Calculated properties

Compound, Space group, Case, measured, Functional, Remark, Result
rhombohedral ZnCdTe2, "R3m, #160", -, -, MACE-MPA-0 (machine-learned potential), -, atomic volume 33.2 Å3/atom
cotunnite HfO2, Pnma, -, HfO2 (phase not stated): band gap 6.0 eV (gate dielectric), HSE06@PBE, -, calculated band gap 5.18 eV
trigonal BiGaO4, "P3121, #152", -3% biaxial strain in the (0001) plane, -, DFT-r2SCAN, doubtful, direction-averaged hole mass m_h (harmonic mean) 2.038 m₀
hexagonal TiWS2Se2, "P-6m2, #187", -, -, DFT-PBE, -, density of states within about 0.2 eV of the Fermi energy 0.199 states/eV per atom
tetragonal ZnLiPt2, "P4/mmm, #123", -, -, DFT (LDA), -, atomic volume 12.8 Å3/atom
monoclinic AlGa2BN4, "Pm, #6", -2% biaxial strain in the (001) plane, -, HSE06@PBE, -, calculated band gap 3.54 eV
trigonal Ga3InTeSe3, "P3m1, #156", +3.6% shear strain between [1-100] and [11-20], -, PBE+D3(BJ), doubtful: the gap is so narrow that the bands may be inverted, direction-averaged hole mass m_h (harmonic mean) 0.104 m₀
tetragonal HfTiCN, "P4/mmm, #123", +2.25% biaxial strain in the (001) plane, -, DFT-PBE, -, atomic volume 11.5 Å3/atom
monoclinic Al4GdNd3O12, "Pm, #6", -, -, PBE+U, -, atomic volume 10.8 Å3/atom
Sn2Ge2SSe7, Cm, +1% uniaxial strain along [001], -, PBE+D3(BJ), -, atomic volume 23.6 Å3/atom
HMnO2, Cmcm, -, "HMnO2 (monoclinic, P21/c): formation enthalpy -577 kJ/mol (298 K)", revTPSS, doubtful: it includes the strain energy of another functional's geometry, heat of formation -1.29 eV atom⁻¹
monoclinic Nb2TaAsO10, "Pm, #6", -1% uniaxial strain along [010], -, SCAN, -, conduction-band effective mass 0.74 m₀
orthorhombic Fe5Mn3, "Cmm2, #35", at 3 GPa, -, DFT-PBEsol, -, d_max from Fe to its first coordination shell 2.422 Å; volume strain ε_V -1.262 %
tausonite (TiSrO3), -, +1.2% uniaxial strain along [110], unstrained TiSrO3 (Pm-3m): volume 11.91 Å³/atom (diffraction), DFT-PBEsol, -, atomic volume 11.9 Å3/atom
TaN, P-62m, -, -, DFT-r2SCAN, -, C33 697.3 GPa; C44 202.6 GPa; isotropic Poisson ratio (VRH) 0.248; polycrystalline longitudinal sound velocity 6.439 km/s; polycrystalline transverse sound velocity 3.728 km/s; Debye temperature from elastic constants 548.0 K
trigonal NaPSeTe, "P3m1, #156", -, -, rSCAN, -, calculated band gap 0.21 eV
rhombohedral Al2O3, "R-3, #148", -1.5% biaxial strain in the (0001) plane, "unstrained Al2O3 (phase not stated): electronic permittivity 3.1, size of the birefringence 0.008; unstrained Al2O3 (sapphire, R-3c): refractive index 1.7 (approximate)", DFT-PBE, -, lowest Γ-point phonon frequency excluding acoustic modes (imaginary reported as negative) 272.4 1/cm; average ε_∞ 3.119; isotropically averaged refractive index n(λ → ∞) 1.766; birefringence (n_e − n_o) -0.031
trigonal Te, -, at 4 GPa, Te (P3221) at ambient pressure: highest zone-centre phonon 142 cm⁻¹ (Raman), PBE+D3(BJ), without LO-TO splitting, highest phonon wavenumber at q = 0 (without LO–TO splitting) 132 1/cm
Pb3ZrTi2O9, P4mm, -, -, SevenNet-l3i5 (machine-learned potential), -, atomic volume 14.5 Å3/atom
tetragonal NbVC2, "P4/mmm, #123", -, -, PET-OMAD-S (machine-learned potential), -, Hill shear modulus 155.6 GPa; modulus of elasticity (Hill average) 393.4 GPa; C11 484.8 GPa; C12 220.5 GPa; C13 130.7 GPa; C33 571.0 GPa
AlB2-type Zn2Sc, -, at 3 GPa, -, revTPSS, -, calculated band gap 0.00 eV
orthorhombic Mo3WTe8, "Pmm2, #25", -1.6% biaxial strain in the (010) plane, -, rev-vdW-DF2, -, lattice parameter a 3.478 Å; unit cell dimension b 14.19 Å; unit-cell edge length c 6.026 Å; ρ 8.333 g/cc; mean nearest-neighbour distance 2.722 Å; d_min(Te–first shell) 2.721 Å
rock-salt SrS, Fm-3m, -, volume 27.27 Å³/atom (diffraction), DFT-PBEsol, -, atomic volume 26.6 Å3/atom
orthorhombic NbTaP2, "Pmm2, #25", "+2% uniaxial strain along [010], other dimensions held", -, MACE-MPA-0 (machine-learned potential), -, energy relative to the unstrained structure 6.840 meV atom⁻¹; uniaxial stress σ (positive in tension) 6.825 GPa